Computed values

Co (space group Fm-3m, no. 225), (111) facet, 8.0 Å film by LDA → work function 5.4 eV [experiment: Co (fcc, Fm-3m): work function 5 eV]
Ca2Ir2In, (100) film, about 10 Å thick (on the ordered crystal's own axes) by PBEsol → work function 3.1 eV
Cd2SnSe2S2 (space group P1, no. 1) by r2SCAN → hole mass (harmonic mean over directions) 0.386 m_e, energy of mixing from Cd2SnSe4 and Cd2SnS4 in the I-4 structure 1.389 meV/atom
eulytite (Bi4Si3O12), W(Bi), 1 in 8 by r²SCAN+rVV10 → calculated widest gap near the Fermi level 2.166 eV, calculated gap between filled and empty levels 1.965 eV [experiment: undoped Bi4Si3O12 (I-43d): optical gap 4.35 eV (single crystal, transmission cut-off wavelength)]
MgHfZn2 (space group P4/mmm, no. 123) by r2SCAN → volume 17 Å³ per atom
MgPb3S4 (space group R-3m), (10-10) surface, 3.5 Å film by PBEsol → electron affinity 4.2 eV
TiAuAl (space group Cmcm) by SevenNet-0 (machine-learned potential) → volume 16 Å³ per atom
Ti4SnTe8 (space group F-43m, no. 216), (001) facet, 16.9 Å film by PBEsol → net magnetic moment 0.2 μB per atom
CsKO (space group C2/m, no. 12) by PBEsol (remark: doubtful) → hole mass (harmonic mean over directions) 4.194 m_e
KNaNbOF5 (space group P4/nmm), (100) surface, 11.9 Å film by PBEsol → ionization potential 8.0 eV
BaMg2Ag2Ga2 (space group R-3m), (11-20) surface, 11.3 Å film by HSE06 (remark: doubtful: it includes the strain energy of another functional's geometry) → surface energy 0.8 J/m²
Na6FeS4 (space group P6_3mc, no. 186), Sb(Fe), 1 in 4 by PBEsol → density of states within about 0.4 eV of the Fermi level 0.275 states/eV per atom, spin polarisation near the Fermi level -83.99 %, net spin moment of the cell 11.01 μB, largest spin moment on one atom 2.997 μB
MoAl5 (space group R-3c, no. 167) by BEEF-vdW → density of states within about 0.4 eV of the Fermi level 0.265 states/eV per atom
MgTaN2 (space group I4_1/amd, no. 141), (101) facet, 7.7 Å film by HSEsol+SOC → calculated band gap 0.0 eV
Ca4Ag2ZnGa (space group R-3m), (11-20) surface, 5.1 Å film by r2SCAN → mean distance to the nearest neighbour 2.963 Å, distance between the film's outermost nuclei 2.923 Å, shortest distance between two atoms 2.929 Å
KYSiSe3S (space group P2_1, no. 4) by MACE-MPA-0 (machine-learned potential) → bulk modulus 21 GPa